Calculated properties

| Crystal | Functional | Longitudinal speed of sound in a polycrystal [km/s] | Transverse speed of sound in a polycrystal [km/s] | Elastic Debye temperature [K] | lab value |
|---|---|---|---|---|---|
| rhombohedral silver antimony ditelluride | r2SCAN | 3.347 | 1.658 | 181.8 | AgSbTe2 (alloy, Fm-3m): longitudinal speed of sound = 2.758 km/s (97% dense, ultrasonic pulse-echo), transverse speed of sound = 1.629 km/s (97% dense, ultrasonic pulse-echo) |